{"compound": "orthorhombic Br₂OTa", "space_group": "Pmmn", "method": "vdW-DF-cx", "net spin moment [μB per atom]": 0.00}
{"compound": "cubic beryllium chromium sulfide BeCr₂S₄(100) surface", "space_group": "Fd3̄m", "method": "DFT (r2SCAN)", "γ_surf [J/m^2]": 0.79}
{"compound": "calcium metaborate-I", "method": "r2SCAN+rVV10", "net spin moment [μB per atom]": 0.00}
{"compound": "CaPbSe2", "space_group": "R-3m", "method": "r2SCAN+rVV10", "calculated band-gap energy [eV]": 1.78}
{"compound": "orthorhombic strontium zirconium telluride SrZrTe₃", "space_group": "Pnma", "method": "r2SCAN+rVV10", "density [g/cc]": 5.85, "energy relative to competing phases [meV atom⁻¹]": 57, "cohesive energy [eV atom⁻¹]": 4.48, "DOS at EF [per eV per atom]": 0.05}
{"compound": "Mg2SnGeSb4", "space_group": "I-4", "system": "(211) surface", "method": "DFT (r2SCAN)", "γ_surf [J/m^2]": 0.57}
{"compound": "orthorhombic gadolinium titanium niobate", "space_group": "Pna2₁", "method": "DFT (r2SCAN)", "remark": "the magnetic order is undecided", "net spin moment [μB per atom]": 0.00}
{"compound": "orthorhombic molybdenum trioxide", "space_group": "Pna2₁", "method": "r2SCAN+U", "cell volume per atom [Å^3/atom]": 13.8, "lab value": "MoO3 (Pnma): volume = 12.69 Å³/atom (diffraction)"}
{"compound": "cubic Y-Zr-Fe compound YZrFe₄", "space_group": "F4̄3m", "method": "DFT (r2SCAN)", "largest local moment [Bohr magnetons]": 2.56, "μ_0M_s [T]": 0.86, "absolute DOS spin polarization at EF [%]": 16}
{"compound": "tetragonal indium gallium telluride InGaTe₅", "space_group": "I4̄", "method": "r2SCAN+rVV10", "net spin moment [μB per atom]": 0.00}
{"compound": "orthorhombic AlLi₂Mg₁₂O₁₆Sc", "space_group": "Pmmm", "method": "r2SCAN+rVV10", "cell volume per atom [Å^3/atom]": 9.2}
{"compound": "cubic Li-Ni-Al compound LiNiAl₂(331) surface", "space_group": "Fm3̄m", "system": "nonmagnetic calculation", "method": "DFT (r2SCAN)", "γ_surf [J/m^2]": 1.41}
{"compound": "Rb3Cu2MgF9", "space_group": "Cmcm", "method": "hybrid DFT (HSE06)", "calculated band-gap energy [eV]": 4.40}
{"compound": "monoclinic SSe₈(100) surface", "space_group": "P2/c", "method": "r2SCAN+rVV10", "γ_surf [J/m^2]": 0.22}
{"compound": "BaPt(CN)4", "space_group": "P4/mcc", "method": "rev-vdW-DF2", "density [g/cc]": 3.45, "energy relative to competing phases [meV atom⁻¹]": 156}
{"compound": "monoclinic ordered CdSb₀.₂₅P₀.₇₅", "space_group": "P2₁", "method": "r2SCAN+rVV10", "modulus of rigidity [GPa]": 28, "Young's modulus [GPa]": 73}